Simulation summary

## Hf2SnS6 (space group C2/m)
r²SCAN+D3(BJ) results
unit-cell parameter a: 18.99 Å
lattice constant b: 3.627 Å
c-axis lattice parameter: 5.910 Å
density: 5.451 g cm⁻³
⟨d_NN⟩: 2.520 Å
β (conventional cell): 90.71 °

## CrB-type ZrNi
DFT (PBE) results
unit-cell parameter a: 3.302 Å
lattice constant b: 9.988 Å
c-axis lattice parameter: 4.075 Å
density: 7.411 g cm⁻³
⟨d_NN⟩: 2.654 Å
shortest interatomic distance: 2.627 Å
observed: a = 3.268, c = 4.101 Å (on the paper's own axes)

## 4H-SiC, phosphorus substitutional on carbon (PC) (site 2 of 2), 1 out of 16
DFT (PBEsol) results
unit-cell parameter a: 3.118 Å
c-axis lattice parameter: 10.21 Å
mean distance between the dopant and its 4 nearest neighbours: 2.168 Å
ΔV_atom/V_atom: 3.757 %

## stishovite (SiO2) (space group P42/mnm)
DFT (PBE) results
unit-cell parameter a: 4.227 Å
c-axis lattice parameter: 2.689 Å
density: 4.152 g cm⁻³
⟨d_NN⟩: 1.772 Å
shortest interatomic distance: 1.772 Å
observed: a = 4.18, c = 2.67 Å (stishovite, 298 K), density = 4.28 g/cm³ (stishovite, calculated from X-ray cell)